| Compound | Space group | Case | Functional | Remark | Result | experiment |
|---|---|---|---|---|---|---|
| rhombohedral Sn$_2$GeSi(11$\bar{2}$0) slab | R3m | d$_{slab}$ = 4.3 Å, hydrogen termination | DFT-PBEsol | - | calculated smallest direct gap 1.887 eV | - |
| rhombohedral Al$_3$BAs$_4$ | R3m | neutral aluminum vacancy (site 3 of 3), pure-element reservoirs, 32-atom supercell | DFT-PBE | doubtful: it includes the strain energy of another functional's geometry | formation energy 2.8 eV | - |
| SnSi3C4 | P-43m | - | PET-MAD-S 1.6 (machine-learned potential) | - | volume 12 Å³ per atom | - |
| monoclinic zinc germanium nitride | P2$_1$/c | - | DFT-r2SCAN | - | mean electronic relative permittivity 5.364; long-wavelength refractive index (mean over directions) 2.316 | ZnGeN2 (alloy, P63mc): refractive index = 2.35 (film, at 632.8 nm, rutile prism coupling) |
| Ga4Al2N3P3 | P3m1 | - | DFT (LDA) | - | calculated gap between filled and empty levels 0.000 eV | - |
| monoclinic Ti$_2$CN(010) slab | C2/m | 4.5 Å thick film | DFT-PBE | - | density of states within about 0.2 eV of the Fermi level 0.401 states/eV per atom | - |
| trigonal HfSiC$_2$ | P3m1 | - | vdW-DF-cx | - | volume 13 Å³ per atom | - |
| tetragonal Ge$_2$SiN$_4$ | I$\bar{4}$2d | oxygen-on-nitrogen substitution, 1 in every 16 substituted | DFT-PBE | - | net spin moment of the cell 0.925 μB; largest spin moment on one atom 0.294 μB | - |
| monoclinic Sc$_2$B$_2$S$_5$O | C2 | - | MACE-MPA-0 (machine-learned potential) | - | formation energy -1.4 eV per atom | - |
| cubic Ag2O | Pn-3m | N substituting for O, 1 in 8 | DFT-PBE | doubtful: it includes the strain energy of another functional's geometry | substitution energy 2.9 eV | - |
| tetragonal Zr$_2$CN | P4/mmm | - | PET-MAD-S 1.6 (machine-learned potential) | - | volume 13 Å³ per atom | - |
| Ge3Sc6Sb6As2Te19 | P31m | far pair | rVV10 | - | interaction energy of the pair (negative for attraction) -0.323 eV | - |
| zinc-blende ZnSe | F-43m | (110) surface, 14.2 Å film | DFT (LDA) | - | ionization potential 5.9 eV | ionisation energy = 6.82 eV ((110) face) |
| monoclinic La$_3$LuO$_6$(010) slab | Cm | 5.8 Å thick film | DFT-r2SCAN | doubtful: the cell's symmetry or starting geometry may have kept it from a lower structure | mean distance to the nearest neighbour 2.232 Å; distance between the film's outermost nuclei 4.456 Å; shortest distance between two atoms 2.033 Å | - |
| Ni2Ge3 | P-3m1 | - | SevenNet-l3i5 (machine-learned potential) | without LO-TO splitting | highest zone-center phonon frequency 213 cm⁻¹ | - |
| monoclinic SnGeSSe$_3$ | Cm | freestanding sheet, 4-layer | HSE06@PBE | - | calculated smallest direct gap 0.817 eV | - |
| trigonal HfZrTiSe$_6$ | P312 | freestanding sheet, 1 monolayer | PBE+D3(BJ) | - | formation energy -1.1 eV per atom | - |
| tetragonal PtPdSi(100) slab | I$\bar{4}$m2 | 8.1 Å thick film | MACE-MPA-0 (machine-learned potential) | doubtful | surface energy 1.3 J/m² | - |
| rhombohedral yttrium orthoaluminate | R$\bar{3}$ | - | DFT-PBEsol | - | hole mass (harmonic mean over directions) 1.646 m_e; shear modulus (Hill average) 70.22 GPa; Young's modulus (Hill average) 186.3 GPa; elastic constant C11 304.2 GPa; elastic constant C12 158.9 GPa; elastic constant C13 104.9 GPa | - |
| CsCl-type MgPd(110) slab | - | 6.8 Å thick film | DFT-PBEsol | - | surface energy 1.4 J/m² | - |
| rhombohedral HfZrCN(11$\bar{2}$0) slab | R3m | 8.1 Å thick film | DFT-PBEsol | - | density of states within about 0.2 eV of the Fermi level 0.260 states/eV per atom | - |
| hexagonal Pt$_2$Si$_3$ | P6$_3$/mmc | - | DFT-PBEsol | - | density of states within about 0.4 eV of the Fermi level 0.277 states/eV per atom | - |
| monoclinic Ti$_2$GeSi$_3$(100) slab | C2 | 6.3 Å thick film | DFT (LDA) | - | work function 4.4 eV | - |
| silicon | - | - | DFT-r2SCAN | - | lattice constant a 5.449 Å; density 2.306 g/cm³; mean distance to the nearest neighbour 2.360 Å; shortest distance between two atoms other than H 2.360 Å | a = 5.43 Å (298 K), density = 2.34 g/cm³ (diamond cubic, 293 K) |